Computed values

At the PBE+D3(BJ) level, PtHfSSe3 (P3m1) shows a density of states within about 0.4 eV of the Fermi energy of 0.153 states/eV per atom. According to GGA-PBEsol, ordered Sn0.5Ge0.5(10-10) (P-3m1) (film thickness: 11.1 Å, termination: H) has a nucleus-to-nucleus film thickness excluding hydrogen atoms of 9.046 Å and a minimum pair distance r_min (H atoms omitted) of 2.467 Å. At the r²SCAN level, the point defect Vac_Zr[0] in ZrCs2Br3I3 (R3m) (36-atom supercell) shows a total spin moment per cell of 2 μB and a maximum atom-resolved spin moment of 0.645 μB. According to rev-vdW-DF2, GeS (R3m) has a V/N of 20.4 Å3/atom. When GeS (Pnma) is measured, the volume is 20.48 Å³/atom (diffraction). At the GGA-PBEsol level, L12 Ag3Au(111) (4.7 Å thick film) shows a work function Φ of 4.93 eV. At the r²SCAN level, the point defect Cu_i[0] in GaScO3 (Cm) (30-atom simulation cell, with respect to the elemental phases) (remark: doubtful: it includes the strain energy of another functional's geometry) shows a formation energy of 3.03 eV. According to rVV10, an ultrathin sheet of SnSb2Te4 (R-3m) (thickness 1 layer) has a conduction band minimum below the vacuum level of 4.47 eV. According to RPBE, CoTiSi (Pnma) has a theoretical VBM–CBM gap of 0.00 eV. According to GGA-PBE, Mn2Co2AlIn3 (Fmmm) has a V/N of 15.6 Å3/atom. At the GGA-PBE level, CsRbPtCl6 (F-43m) shows a theoretical density of 3.694 g/cm3, an average nearest-neighbor distance ⟨dNN⟩ of 2.646 Å, a lattice constant a of 10.40 Å, a mean interatomic distance between rubidium and its 12 nearest neighbouring atoms of 3.687 Å and a mean interatomic distance between cesium and its 12 nearest neighbouring atoms of 3.687 Å. At the GGA-PBE level, ordered Sn0.5Ge0.5O2(010) (Cmmm) (13.3 Å thick film) shows a surface formation energy of 0.92 J/m^2. According to GGA-PBEsol, the point defect Co_Pt (next to 5 Al, 3 Cu and 3 Pt) in Al2CuPt2 (P3m1) (1 in every 12 substituted) has a density of states within about 0.4 eV of the Fermi energy of 0.462 states/eV per atom. According to GGA-PBEsol, the point defect B_i[0] in Bi3La5 (P63/mcm) (32-atom supercell) has a density of states within about 0.4 eV of the Fermi energy of 0.931 states/eV per atom. At the r²SCAN level, Ge substituting for Al in AlIn3N4 (P-43m) (1 in 4) (remark: doubtful) shows a substitution energy of 2.87 eV. At the SevenNet-0 (machine-learned potential) level, InAlPBi(11-20) (R3m) (4.3 Å thick film) shows a surface formation energy of 0.33 J/m^2. At the GGA-PBEsol level, VTi3O8 (C222) shows a magnetic moment per atom of 0.08 Bohr magnetons per atom. At the GGA-PBE level, the (110) surface of LaIr2As2 (P4/nmm) (8.7 Å film) shows a theoretical VBM–CBM gap of 0.00 eV. At the GGA-PBE level, MnKP(100) (P4/nmm) (7.6 Å thick film) (remark: not the ground state) shows a density of states within about 0.2 eV of the Fermi energy of 0.664 states/eV per atom, a degree of spin polarisation around EF of -30.93 % and a maximum atom-resolved spin moment of 2.835 μB. At the GGA-PBE level, ordered W0.5Mo0.5GeSi (Cmmm) shows a formation energy of -0.19 eV per atom. At the PET-OMat-S (machine-learned potential) level, a neutral Sn-on-Mg antisite (site 1 of 3) in Mg4SnSi3N8 (C2) (32-atom cell, from the pure elements) shows a formation energy of 3.94 eV. At the r2SCAN+rVV10 level, vanadium substituting for Si (next to 3 N and 1 O) in BaSi6N8O (Cm) (1 in every 12 substituted) shows a total spin moment per cell of 1 μB and a maximum atom-resolved spin moment of 0.955 μB. At the MACE-MPA-0 (machine-learned potential) level, ordered PbS0.5Te0.5(11-20) (R-3m) (8.7 Å thick film) shows a surface formation energy of 0.18 J/m^2. At the PET-MAD-S 1.6 (machine-learned potential) level, Cs2PbSnBr4Cl2 (I4/mmm) shows a V/N of 38.9 Å3/atom. At the GGA-PBEsol level, the point defect Zn_i[0] in ZnSiAsSb (R3m) (28-atom supercell) shows a largest displacement magnitude among host-lattice atoms of 0.113 Å. According to PET-MAD-S 1.6 (machine-learned potential), ordered Hg0.5Zn0.5Se (R3m) has a V/N of 26.1 Å3/atom. According to GGA-PBEsol, the point defect Vac_Pt[0] in PtRu2 (Immm) (27-atom supercell) has a density of states within about 0.4 eV of the Fermi energy of 0.957 states/eV per atom. According to HSE, 1T-TiS2 (P-3m1) (with +1% equibiaxial strain applied parallel to (0001)) has a theoretical max. energy gap near EF of 0.575 eV and a theoretical HOMO-LUMO gap of 0.575 eV. In experiments on unstrained TiS2 (C6 (CdI2 type), P-3m1), the optical gap is 0.7 eV (298 K, near-stoichiometric, slightly Ti-rich). At the HSE06@PBE level, an ultrathin sheet of ordered GeS0.5Se0.5 (P21/m) (2-layer-thick film) shows an IP of 5.02 eV. Measurements on GeS0.5Se0.5 (alloy, Pnma) find an ionisation energy of 5.6 eV (XPS). According to GGA-PBEsol, the (010) surface of TaNbW2Mo2 (Amm2) (9.0 Å film) has a work function Φ of 4.70 eV. According to HSE06@PBE, a (001) film of MgS (about 10 Å thick) has a theoretical VBM–CBM gap of 3.96 eV. According to GGA-PBEsol, HfTiGe2Si2 (F222) has an elastic-constant Debye temperature TD of 480.2 K. At the MACE-MPA-0 (machine-learned potential) level, TiGeAs2O (P21) (remark: doubtful: it relaxed to a cell whose proportions differ from the given one's by over 8%) shows a shear sound speed (polycrystalline) of 1.662 km s⁻¹ and an elastic-constant Debye temperature TD of 194.2 K.